Computed values

PET-OMat-S (machine-learned potential) predicts that K2CuGaH6 in Fm-3m (P = 3 GPa) has a cell volume per atom of 10.5 Å3/atom.
MACE-MPA-0 (machine-learned potential) gives HfTi2VO8 in P2 (+1.6% biaxial strain in the (010) plane) a cell volume per atom of 11.2 Å3/atom.
rev-vdW-DF2 predicts that HfSSe in P2/m (-3% biaxial strain in the (100) plane) has a cell volume per atom of 22.5 Å3/atom.
CHGNet 0.3.0 (machine-learned potential) predicts that Li3Ti8O16 in P-4m2 (-1.5% uniaxial strain along [001]) has a cell volume per atom of 11.2 Å3/atom.
SCAN predicts that palladium in Fm-3m has a cell volume per atom of 14.8 Å3/atom. As measured, it has a volume of 14.75 Å³/atom (diffraction).
GFN1-xTB (tight binding) predicts that Ga7P5As2 in R3m has a cell volume per atom of 22.9 Å3/atom.
DFT-LDA predicts that GeSi2O6 in C222 (uniaxially strained by +1% along [001]) has a cell volume per atom of 14.4 Å3/atom.
rigid-ion Morse (force field) predicts that Mg5Zn2O7 in C2/m (uniaxially strained by +1.5% along [010]) has a cell volume per atom of 9.5 Å3/atom.
GGA-PBEsol predicts that caesium hexafluoronickelate(IV) in Fm-3m has a cell volume per atom of 18.5 Å3/atom.
GGA-PBE predicts that ZrSiC2 in R3m has a cell volume per atom of 13.5 Å3/atom.
rev-vdW-DF2 gives ZnPbO2 in P4mm (-3% uniaxial strain along [100]) a cell volume per atom of 16.3 Å3/atom.
BKS (force field) gives alpha-quartz SiO2 in P3221 (+2% biaxial strain in the (0001) plane) a cell volume per atom of 13.2 Å3/atom. When unstrained SiO2 (P3221) is measured, the volume is 12.56 Å³/atom (diffraction).